Computed values

## Ag1 Ba1 O2 (Cmmm)
GGA-PBEsol results
remark: doubtful: it relaxed to a cell whose proportions differ from the given one's by over 8%
volume per atom: 16.3 Å3/atom

## As1 Ba1 Ga1 Rh2 (I4mm), lead substitutional on arsenic (PbAs), 1 of 5 replaced
r²SCAN results
DOS within ~0.4 eV of E_F: 0.328 states/eV per atom

## SrMg2Cu2Sn2 (R-3m), Ag substituting for Mg, 1 in 8
r²SCAN results
unit-cell parameter a: 4.514 Å
length of lattice vector c: 26.67 Å
average of the 10 shortest interatomic distances from the doping site: 2.914 Å
atomic volume change ΔΩ/Ω_0: -0.671 %

## I2 S2 Zr1 (C2/m), free-standing 2D crystal, 1L nanosheet
TASK results
E_vac − E_CBM: 4.24 eV

## As2 F12 Zn1 (P-1)
rVV10 results
lowest Γ-point phonon frequency excluding acoustic modes (imaginary reported as negative): 71.55 cm-1

## Ni3 Pd1 Pt1 (Pm)
EAM (force field) results
compression modulus: 184 GPa

## In3 Zr1 (I4/mmm)
WC results
DOS within ~0.2 eV of E_F: 0.363 states/eV per atom
mean Fermi speed: 6.247 10⁵ m/s

## Co2 Ga1 Zr5 (I4/mcm), tin substitutional on gallium (SnGa), 1 of 4 replaced
LDA results
DOS within ~0.4 eV of E_F: 1.219 states/eV per atom

## NiB (Cmcm)
SevenNet-l3i5 (machine-learned potential) results
volume per atom: 8.0 Å3/atom
experiment: volume = 8.02 Å³/atom (diffraction)

## ordered ScRu2Ga0.5Al0.5 (P4/mmm), neutral gallium-on-aluminum antisite (GaAl), 32-atom supercell, referenced to the pure elements
GGA-PBEsol results
formation energy: 0.46 eV

## Ni2Ru2Co4Si3Ge (Pm)
PET-OMat-S (machine-learned potential) results
volume per atom: 11.7 Å3/atom

## TaIr3 (R-3m), (0001) surface, 4.5 Å film
HSE results
work function: 4.82 eV